DFT (r2SCAN) gives Fe<sub>13</sub>Ge<sub>2</sub> (C2/m) an atomic volume of 11.9 Å³ per atom.
DFT (r2SCAN) gives Hf<sub>2</sub>ZrSb (P4<sub>2</sub>/mmc) an atomic volume of 21.6 Å³ per atom.
DFT (r2SCAN) gives L12 YPt<sub>3</sub> (Pm-3m) an atomic volume of 17.2 Å³ per atom. When it is measured, the volume is 16.84 Å³/atom (diffraction).
r2SCAN+rVV10 gives Li2CaSiO4 (I-42m) an atomic volume of 10.1 Å³ per atom. When it is measured, the volume is 10.33 Å³/atom (diffraction).
r2SCAN+rVV10 gives PdTi2Se4 (C2/m) an atomic volume of 19.7 Å³ per atom.
r2SCAN+rVV10 gives In<sub>3</sub>Se<sub>4</sub> (I-42m) an atomic volume of 30.5 Å³ per atom.
DFT (r2SCAN) predicts that C14 TaMn<sub>2</sub> has an atomic volume of 14.2 Å³ per atom. As measured, it has a volume of 13.26 Å³/atom (diffraction).
DFT (r2SCAN) gives MgGeN<sub>2</sub> (magnesium germanium nitride) (I-42d) an atomic volume of 11.7 Å³ per atom.
r2SCAN+D4 gives GaS (gallium(II) sulfide) (R-3m) an atomic volume of 21.6 Å³ per atom. Experimentally, GaS (P63/mmc) has a volume of 21.57 Å³/atom (diffraction).
DFT (r2SCAN) predicts that Zr<sub>3</sub>Ni<sub>3</sub>Sb<sub>4</sub> (I-43d) has an atomic volume of 18.8 Å³ per atom. Experiment gives Zr3Ni3Sb4 (I-43d) a volume of 18.60 Å³/atom (295 K, diffraction).
hybrid DFT (HSE06) gives CaY2Te4 (P2/m) an atomic volume of 34.8 Å³ per atom.
r2SCAN+U predicts that magnesite (MgCO3) (R-3c) has an atomic volume of 9.3 Å³ per atom. Experimentally, it has a volume of 9.32 Å³/atom (diffraction).
DFT (r2SCAN) predicts that LuPt<sub>5</sub> (Cmmm) has an atomic volume of 16.2 Å³ per atom.
DFT (r2SCAN) gives Ca<sub>3</sub>In (P6<sub>3</sub>/m) an atomic volume of 34.4 Å³ per atom.
r2SCAN+rVV10 predicts that Ba<sub>4</sub>Mg (I4/mmm) has an atomic volume of 55.1 Å³ per atom.
DFT (r2SCAN) gives Al<sub>2</sub>GeO<sub>5</sub> (I4<sub>1</sub>/amd) an atomic volume of 10.7 Å³ per atom.
r2SCAN+U predicts that normandite (NaCaMnTiSi<sub>2</sub>O<sub>8</sub>F) has an atomic volume of 11.7 Å³ per atom.
r2SCAN+rVV10 predicts that CdAlBiTe (Pca21) has an atomic volume of 33.0 Å³ per atom.
r2SCAN+rVV10 gives HfSnO<sub>4</sub> (P2/c) an atomic volume of 12.0 Å³ per atom.
DFT (r2SCAN) gives La<sub>6</sub>Al<sub>11</sub>NbO<sub>28</sub> (C2) an atomic volume of 12.4 Å³ per atom.
DFT (r2SCAN) predicts that GdCo2B2 (I4/mmm) has an atomic volume of 12.0 Å³ per atom.
DFT (r2SCAN) predicts that 3R-CaGe2 (R-3m) has an atomic volume of 23.9 Å³ per atom.
DFT (r2SCAN) predicts that BaNi2F6 (Pnma) has an atomic volume of 13.8 Å³ per atom.
DFT (r2SCAN) predicts that Ba<sub>2</sub>LaAg<sub>5</sub>Se<sub>6</sub> (C2/m) has an atomic volume of 26.6 Å³ per atom.